r2SCAN+rVV10 gives RbSbS2 in C2/c a calculated E_g (direct) of 1.92 eV. HSE06+D3 predicts that Na2SrMg2Ge2 in R-3m has a calculated E_g (direct) of 0.59 eV, a density ρ of 3.31 g/cm³ and an E_compound − E_competing phases of 38 meV per atom. DFT (r2SCAN) gives BaTeO3 in P4_1 a calculated E_g (direct) of 4.07 eV. Measurements on BaTeO3 (P21/m) find a smallest direct gap of 3.8 eV (powder, diffuse reflectance). hybrid DFT (HSE06) predicts that Ge2SeS in P21/m has a calculated E_g (direct) of 0.59 eV and a calculated electronic band gap E_g with SOC included of 0.43 eV. Measurements on Ge2SeS (alloy, Pnma) find a smallest direct gap of 1.38 eV (polarised absorption and photoreflectance) and a band gap of 1.38 eV (polarised absorption and photoreflectance). r2SCAN0 predicts that Sr3Lu4O9 in R32 has a calculated E_g (direct) of 5.74 eV, a density ρ of 7.55 g/cm³ and an E_compound − E_competing phases of 75 meV per atom. hybrid DFT (HSE06) predicts that chalcopyrite ZnGeSb2 in I-42d has a calculated E_g (direct) of 0.61 eV. hybrid DFT (HSE06) gives PtHfO4 in Pmn2_1 a calculated E_g (direct) of 2.95 eV. hybrid DFT (HSE06) predicts that MgPdO3 in P2_1/c has a calculated E_g (direct) of 2.97 eV.